Simulation summary

Calculations on Hf3SnO8 [Amm2] with PBE yield a V/N of 11.4 Å³ per atom.
With PBEsol, we obtain for the tungsten molybdenum nitride W₅Mo₂N₇ [P-6m2] (under uniaxial strain of +2% in the [0001] direction) a V/N of 10.1 Å³ per atom.
With SevenNet-0 (machine-learned potential), we obtain for HfSi2O6 [C222] (at 4 GPa) a V/N of 16.7 Å³ per atom.
With PBE+D3(BJ), we obtain for WMoS₃Se [P3m1] (+1% isotropic strain within the (0001) plane) a lowest zone-center optical phonon frequency (negative if imaginary) of 30.01 cm-1, a mean electronic dielectric constant ε∞ of 12.73 and a long-wavelength refractive index n∞ averaged over polarisation directions of 3.568.
Calculations on the tungsten titanium vanadium oxide WTi₂VO₈ [C222] (+3.6% [010] uniaxial strain, lateral dimensions fixed) with SCAN yield an average DOS within approximately ±0.4 eV of the Fermi level of 0.382 states/eV per atom, a degree of spin polarisation around EF of 70.30 % and a largest single-site spin moment (m_max) of 2.020 Bohr magnetons.
With PBE+D3(BJ), we obtain for W₂Se₃Te [Imm2] (-1% isotropic strain within the (010) plane) a direction-averaged hole mass mh (harmonic mean) of 0.576 mₑ, a strain energy Es of 2.867 meV atom⁻¹ and a mean in-plane normal stress in the tension-positive convention of -2.160 GPa.
Calculations on the calcium zirconium rhodium silicide CaZrRh₆Si₄ [P6/mmm] with MACE-MPA-0 (machine-learned potential) yield a lowest zone-center optical phonon frequency (negative if imaginary) of -127.2 cm-1.
With HSEsol, we obtain for the magnesium lanthanum molybdenum oxide MgLa₂MoO₆ [R-3] a largest single-site spin moment (m_max) of 1.598 Bohr magnetons.
Calculations on the lutetium iron cobalt boride Lu₂Fe₃Co₄B₃ [P6/mmm] with PBE yield a unit-cell parameter a of 4.981 Å and a cell length c of 12.90 Å.
Calculations on BaCaTi2O6 [P4/mmm] (+1.5% biaxial strain in the (110) plane) with PBE yield a calculated minimum vertical band gap of 1.960 eV.
Calculations on the magnesium zinc oxide MgZnO₂ [P3m1] (+1% isotropic strain within the (0001) plane) with PBEsol yield a strain energy Es of 1.171 meV atom⁻¹ and a mean in-plane normal stress in the tension-positive convention of 1.541 GPa.
Calculations on HfCrN2 [P-6m2] (on the lattice of HfTiN2) with PBEsol yield a calculated bandgap energy of 0.00 eV.
Calculations on the potassium platinum carbide K₂PtC₂ [P-3m1] (under uniaxial strain of +3% in the [11-20] direction) with GW (G0W0 from PBE) yield a calculated minimum vertical band gap of 1.565 eV.
With revPBE, we obtain for CdAl [Fd-3m] a ⟨vF⟩ of 12.13 10⁵ m/s.
With PBE, we obtain for the Ni-Cu compound NiCu₇ [Cmmm] (at p = 4 GPa) a longest Ni bond length in the first coordination shell of 2.548 Å and a change in cell volume of -2.529 %.
With LDA, we obtain for BN [Fmm2] (remark: without LO-TO splitting) a highest Γ-point phonon frequency of 1387 cm-1. In experiments on BN (hexagonal, P63/mmc), the highest zone-centre phonon is 1370 cm⁻¹ (Lorentz oscillator parameters from literature infrared data).
Calculations on the W-Ag compound W₃Ag [P2/m] (+1% isotropic strain within the (001) plane) with EAM (force field) yield a V/N of 16.9 Å³ per atom.
With PBE, we obtain for rubidium nickel trichloride (RbNiCl₃) [P6₃/mmc] (remark: without LO-TO splitting) a highest Γ-point phonon frequency of 268 cm-1.
Calculations on the tungsten molybdenum sulfide WMoS₄ [R3m] (under uniaxial strain of +1.5% in the [1-100] direction) with PBE+D3(BJ) yield a V/N of 17.4 Å³ per atom.
Calculations on warwickite Fe₂BO₄ [Pnma] with PBE+U yield a largest single-site spin moment (m_max) of 4.300 Bohr magnetons.
Calculations on hafnium zirconate (HfZrO₄) [P2₁/m] (-1.6% isotropic strain within the (001) plane) with PBEsol yield a strain energy Es of 5.962 meV atom⁻¹ and a mean in-plane normal stress in the tension-positive convention of -5.336 GPa.
With PBE, we obtain for Ca2NiWO6 [I4/m] a net magnetic moment μ of 0.20 Bohr magnetons per atom.
Calculations on the cadmium mercury sulfide CdHgS₂ [P-4m2] with PBE yield a ΔEf of -0.51 eV atom⁻¹.
With PET-MAD-S 1.6 (machine-learned potential), we obtain for D022 TaAl3 [I4/mmm] a shear modulus (VRH average) of 103.5 GPa, an isotropic Young's modulus in the Voigt–Reuss–Hill (VRH) scheme of 245.9 GPa, an elastic modulus C11 of 247.5 GPa, an elastic modulus C12 of 94.81 GPa, an elastic modulus C13 of 57.43 GPa and an elastic modulus C33 of 266.0 GPa.